Simulation summary

- Pb2CGe (space group R3m): PBE D_calc 7.921 g/cm3, average nearest-neighbor distance 2.451 Å, a 4.126 Å, lattice constant c 21.29 Å, d_avg (Pb site to first-shell neighbours) 2.432 Å
- LaFeSi (space group P4/nmm), -4.5% strain applied along the [001] axis: vdW-DF-cx cell volume per atom 18.8 Å³ per atom
- Al2PbSnO6 (space group P4/mmm): SevenNet-l3i5 (machine-learned potential) (remark: without LO-TO splitting) ω_max(Γ) 747 cm^-1
- Ti3W3Ir2 (space group Pmm2), (001) plane strained biaxially by -1.2%: r2SCAN cell volume per atom 15.2 Å³ per atom
- PtNi3Al4 (space group R3): PET-OMat-S (machine-learned potential) elastic stiffness coefficient c44 86.59 GPa
- KLaSn2O6 (space group P4/mmm): PBE bulk modulus B 145 GPa
- K2Sb2TiS6 (space group P-3): PBEsol Hill-averaged shear modulus GH 18.64 GPa, aggregate Young's modulus Y (VRH) 47.53 GPa, elastic stiffness coefficient c11 79.92 GPa, elastic stiffness coefficient c12 26.98 GPa, elastic stiffness coefficient c13 15.65 GPa
- indium monosulfide (InS) (space group Pnnm), input structure in space group 58, Pnnm: HSE06@PBE calculated minimum direct band gap 2.442 eV; vs measured: smallest direct gap = 2.58 eV (orthorhombic, single crystal, 10 K, optical absorption)
- TlAg3O2 (space group R-3m), at 7.5 GPa: PBEsol electronic density of states near the Fermi level (within about 0.2 eV) 0.057 states/eV per atom
- silver aluminium telluride (AgAlTe2) (space group Pm), -1.5% strain applied along the [100] axis: LDA calculated bandgap 0.00 eV; vs measured: unstrained AgAlTe2 (chalcopyrite, I-42d): band gap = 2.35 eV
- SrCaTiSnO6 (space group I-4), -0.5% biaxial strain in the (100) plane: PBE elastic strain energy 0.697 meV per atom, avg. in-plane stress (+ = tension) -1.583 GPa
- K2O6IBr (space group Cm): PBEsol minimum optical phonon frequency ω_min at the Γ point (imaginary modes negative) 56.16 cm^-1, one-third of the trace of the high-frequency dielectric tensor 3.639, zero-frequency electronic refractive index (directional average) 1.908
- trigonal Te (space group P3121), -2.4% biaxial strain in the (0001) plane: PBE+D4 cell volume per atom 31.1 Å³ per atom; vs measured: unstrained Te (P3121): volume = 34.00 Å³/atom (diffraction)
- LaMnZn2 (space group P4/mmm): PBE magnetic moment per atom 0.82 μB per atom
- Pt4GeSi (space group P-6m2): MACE-MPA-0 (machine-learned potential) cell volume per atom 15.3 Å³ per atom
- Zn2GeSnO6 (space group R3): LDA calculated bandgap 1.76 eV